Calculated properties

Zn3S2Se [Imm2] by GGA-PBEsol -> enthalpy of formation -0.77 eV/atom
HfZr3C4 [Pm-3m], +1% strain applied along the [111] axis by LAK -> calculated band gap Eg 0.00 eV
Ti3Si3N8 [P-6] by PET-OMat-S+D3(BJ) (machine-learned potential) -> enthalpy of formation -1.23 eV/atom
GeSe [P63/mmc] by PW91 -> calculated band gap Eg 0.00 eV; vs experiment: GeSe (Pnma): band gap = 1.0 eV (single crystal, optical absorption)
Pd2Pt2GeSi [P-6m2], on the lattice of Pd2Ni2GeSi by GGA-PBEsol -> electronic DOS in a window of about ±0.2 eV centered on the Fermi energy 0.449 states/eV per atom
CaMnFeP2 [I-4m2], (001)-plane biaxial strain: -2% by GGA-PBEsol -> electronic DOS in a window of about ±0.2 eV centered on the Fermi energy 0.882 states/eV per atom, energy relative to the unstrained structure 9.937 meV/atom, average of the two in-plane principal stresses (tension taken as positive) -5.617 GPa
CdCu5O6 [Cm] by GGA-PBEsol -> density ρ 6.277 g cm⁻³, mean nearest-neighbour distance 1.939 angstrom, cell parameter a 12.08 angstrom, b-axis length 3.342 angstrom, lattice constant c 7.273 angstrom, β (conventional cell) 108.5 deg
Cd5HgS3Se3 [P3m1] by MACE-MPA-0 (machine-learned potential) -> enthalpy of formation -0.56 eV/atom
InS [P63/mmc] by HSE -> calculated band gap Eg 1.50 eV; vs experiment: InS (orthorhombic, Pnnm): band gap = 2.11 eV (single crystal, 10 K, optical absorption)
MnP-type nickel germanide by LDA -> atomic volume 12.7 Å3/atom; vs experiment: volume = 13.40 Å³/atom (diffraction)
Li4SrSe2I2 [P4/mmm] by PBE+D3 (remark: without LO-TO splitting) -> top zone-centre optical mode 420 cm^-1
Na2ZnHfO4 [C2/m] by LDA -> calculated minimum direct energy gap 3.222 eV
Fe2Pt [R32] by vdW-DF -> enthalpy of formation -0.09 eV/atom
Hf2CN [Fd-3m] by LDA (remark: doubtful: it includes the strain energy of another functional's geometry) -> enthalpy of formation -1.81 eV/atom
ScYO3 [P3m1], P = 10 GPa by GGA-PBEsol -> softest optical mode frequency at q = 0 (negative if unstable) 175.9 cm^-1
InAl2BAs4 [P3m1] by PET-OMat-S (machine-learned potential) -> C44 30.62 GPa, Poisson's ratio (Voigt–Reuss–Hill average) 0.286, hardness (Vickers, empirical estimate) 5.055 GPa, longitudinal wave speed cL in a polycrystal 5.035 km/s, polycrystalline transverse sound velocity 2.755 km/s, Debye temperature from elastic wave velocities 323.7 K